First-principles data

Ne (space group Fm-3m) by DFT (LDA) → cell volume per atom 14.4 Å3/atom
rhombohedral SnCd4Se4Te (space group R3m) by r2SCAN+rVV10 → cell volume per atom 24.4 Å3/atom
rhombohedral Cs2Rb2KCuSb2 (space group R-3m) by MACE-MPA-0 (machine-learned potential) → cell volume per atom 41.6 Å3/atom
monoclinic Sr2IrO4 (space group P2/m) by DFT-HSE06 → cell volume per atom 16.7 Å3/atom [expt.: Sr2IrO4 (I41/acd): volume 13.89 Å³/atom (diffraction)]
tetragonal Ag4Cu5 (space group I4/mmm) by DFT-r2SCAN → cell volume per atom 14.1 Å3/atom
orthorhombic Ti2Ag3 (space group Cmcm) by PET-OMat-S (machine-learned potential) → cell volume per atom 17.3 Å3/atom
α-MoB2 (space group P6/mmm), +3% biaxial strain parallel to (11-20) by WC → cell volume per atom 9.0 Å3/atom [expt.: unstrained MoB2 (P6/mmm): volume 8.36 Å³/atom (diffraction)]
monoclinic LiLaAu2Zn2 (space group C2/m) by HISS → cell volume per atom 20.1 Å3/atom
cubic IrIn2 (space group Fm-3m) by MACE-MPA-0 (machine-learned potential) → cell volume per atom 21.9 Å3/atom
cubic AgBC4N4 (space group P-43m), at 1.5 gigapascals by WC → cell volume per atom 18.0 Å3/atom
tetragonal W3Si2 (space group P4/mbm) by DFT-r2SCAN → cell volume per atom 14.3 Å3/atom
orthorhombic IrCuO4 (space group Cmmm) by vdW-DF (remark: doubtful) → cell volume per atom 11.3 Å3/atom
α-KrF2, at 2 gigapascals by rev-vdW-DF2 → cell volume per atom 16.6 Å3/atom
trigonal SrNb2O6 (space group P-31m), -2.4% biaxial strain parallel to (0001) by SevenNet-0 (machine-learned potential) → cell volume per atom 14.7 Å3/atom [expt.: unstrained SrNb2O6 (P21/c): volume 13.18 Å³/atom (diffraction)]
orthorhombic SnSi6C3Ge4 (space group Imm2) by DFT-r2SCAN → cell volume per atom 16.7 Å3/atom
trigonal ordered Sn0.5Ge0.5Pb5 (space group P3m1) by DFT-PBEsol → cell volume per atom 39.0 Å3/atom